Simulation summary

LiCoF4 [P2_1/c, No. 14] | MACE-MPA-0 (machine-learned potential) (remark: not the ground state) | volume: 11.7 Å³ per atom [lab value: volume = 10.61 Å³/atom (diffraction)]
Sc2Ge3Te6 [R3m, No. 160], under biaxial strain of -1% in the (0001) plane | LDA | volume: 26.5 Å³ per atom
TaW2MoP4 [Amm2, No. 38] | MS2 | volume: 14.6 Å³ per atom
Ta6O13 [C2/m, No. 12] | SevenNet-0 (machine-learned potential) | volume: 13.8 Å³ per atom
ZrCuSi2 [P4/nmm, No. 129] | r2SCAN | volume: 15.5 Å³ per atom
CsLaNb2O7 [P4/mmm], -1% uniaxial strain along [100] | PET-MAD-S 1.6 (machine-learned potential) | volume: 15.6 Å³ per atom [lab value: unstrained CsLaNb2O7 (P4/mmm): volume = 15.49 Å³/atom (296 K, diffraction)]
PdCoNi2 [F-43m, No. 216] | SevenNet-l3i5 (machine-learned potential) | volume: 12.1 Å³ per atom
Al2ScInN4 [P2/m, No. 10], uniaxial strain ε = +2.4% along [001] | SevenNet-l3i5+D3(BJ) (machine-learned potential) | volume: 10.2 Å³ per atom
BaSnO3 [R-3c] | PBEsol | volume: 14.0 Å³ per atom [lab value: BaSnO3 (Pm-3m): volume = 13.87 Å³/atom (diffraction)]
W2Si3Ge [Amm2], +0.8% biaxial strain in the (001) plane | r2SCAN | volume: 14.0 Å³ per atom
corundum-type In2O3 | PBEsol | volume: 12.8 Å³ per atom [lab value: volume = 12.61 Å³/atom (diffraction)]
LaSbIn2O6 [R32, No. 155] | MACE-MPA-0 (machine-learned potential) | volume: 14.2 Å³ per atom
trigonal Te [P3121] | r2SCAN | volume: 35.8 Å³ per atom [lab value: volume = 33.94 Å³/atom (diffraction)]
Fe6PtAu [P4/mmm, No. 123], uniaxial strain ε = -0.75% along [110] | MACE-MPA-0 (machine-learned potential) | volume: 13.3 Å³ per atom
α-WO3 [P4/nmm, No. 129] | PBE | volume: 14.3 Å³ per atom [lab value: volume = 13.83 Å³/atom (diffraction)]
TiW [Pm-3m, No. 221], uniaxial strain ε = -2.4% along [111] | SevenNet-0 (machine-learned potential) | volume: 15.7 Å³ per atom